PBE+D3 run on AlAs, ε_biax = -3% in the (001) plane (remark: without LO-TO splitting) finished: ω_max(Γ) = 374 cm-1; vs measured: unstrained AlAs (zinc blende, F-43m): highest zone-centre phonon = 363 cm⁻¹ (Raman)
GGA-PBEsol run on Ta2NbN3 (space group P-62m), +3% shear, axes [1-100] and [11-20] finished: density of electronic states g(E) within roughly 0.2 eV on either side of the Fermi level = 0.128 states/eV per atom, energy relative to the unstrained structure = 5.002 meV/atom, shear component of the stress tensor = 4.770 GPa
PBE+U run on Ni3PF12 (space group Im-3m) finished: net spin moment = 0.31 μB per atom
r²SCAN+SOC run on Zintl phase NaIn finished: volume = 24.6 Å³ per atom; vs measured: volume = 24.63 Å³/atom (diffraction)
PET-OMAD-S (machine-learned potential) run on TiNbCSi (space group R3m) finished: softest optical mode frequency at q = 0 (negative if unstable) = 160.0 cm-1
MACE-MPA-0 (machine-learned potential) run on Sr3Ti2RuO9 (space group P4/mmm) finished: volume = 12.4 Å³ per atom
GGA-PBE run on In4AlP2Sb3 (space group R3m) (remark: without LO-TO splitting) finished: ω_max(Γ) = 309 cm-1
GGA-PBEsol run on InBNAs (space group R3m) finished: density of electronic states g(E) within roughly 0.2 eV on either side of the Fermi level = 0.039 states/eV per atom
r²SCAN run on TiGe (space group P6_3/mmc) finished: density of electronic states g(E) within roughly 0.2 eV on either side of the Fermi level = 0.269 states/eV per atom, avg. Fermi velocity v_F = 3.386 10⁵ m/s
AM05 run on Ga2S3 (space group R-3c), on the lattice of In2S3 (remark: doubtful) finished: density of electronic states g(E) within roughly 0.2 eV on either side of the Fermi level = 0.024 states/eV per atom
HSE03 run on anatase (TiO2) finished: calculated lowest direct bandgap = 3.649 eV; vs measured: smallest direct gap = 3.5 eV (anatase)
PBE+D3(BJ) run on Ga4Se3S (space group P3m1) finished: E_form = -0.60 eV atom⁻¹
GGA-PBEsol run on MgZn3O4 (space group R3m), -3% uniaxial strain along [1-100] finished: calculated lowest direct bandgap = 0.936 eV; vs measured: MgZn3O4 (alloy, P63mc): band gap = 3.83 eV (film, optical absorption)
PW91 run on antifluorite K2Se (space group Fm-3m) finished: calculated band gap = 2.35 eV
PBE+U run on Na2HgFeF7 (space group Ima2) finished: maximum local spin moment = 4.420 μB
MACE-MPA-0 (machine-learned potential) run on Ta5P6 (space group P6_3/mcm), ε_biax = +1.5% in the (10-10) plane finished: energy relative to the unstrained structure = 5.036 meV/atom, mean biaxial stress (tension positive) = 3.226 GPa
EAM (force field) run on PdAu3 (space group Pm-3m), in the NiAu3 lattice finished: VRH shear modulus G = 46.44 GPa, Young's modulus E in the Hill approximation = 129.8 GPa, elastic modulus C11 = 244.9 GPa, elastic modulus C12 = 194.1 GPa, elastic modulus C44 = 69.51 GPa, Poisson's ratio (Voigt–Reuss–Hill average) = 0.398
HSE06@PBE run on rutile HfO2 (space group P42/mnm), +2% biaxial strain in the (001) plane, other dimensions held finished: calculated band gap = 5.61 eV; vs measured: unstrained HfO2 (phase not stated): band gap = 5.5 eV (approximate)
PBE+U run on GdAg3Br6 (space group R-3) finished: E_form = -1.25 eV atom⁻¹
rev-vdW-DF2 run on CdPbO2, 2D sheet, isotropic in-plane strain of +1% finished: ionization energy = 4.13 eV
rSCAN run on SnMoSe4 (space group P3m1), in the SnMoS4 lattice finished: density of electronic states g(E) within roughly 0.2 eV on either side of the Fermi level = 0.166 states/eV per atom
r²SCAN+SOC run on zinc blende HgSe, ε_biax = +1.5% in the (001) plane (remark: doubtful: so small a gap may close between the k-points) finished: calculated band gap = 0.02 eV; vs measured: unstrained HgSe (F-43m): band gap = 0.0 eV (zero-gap material)
GGA-PBE run on YNbO4 (space group P2/c), Pc starting geometry finished: calculated lowest direct bandgap = 3.736 eV; vs measured: YNbO4 (C2/c): optical gap = 4.3 eV (luminescence excitation spectrum)
DFT-LDA run on Hf2PtNiSi4 (space group Pm) finished: average distance from the Hf site to the atoms in its nearest-neighbour shell = 2.879 Å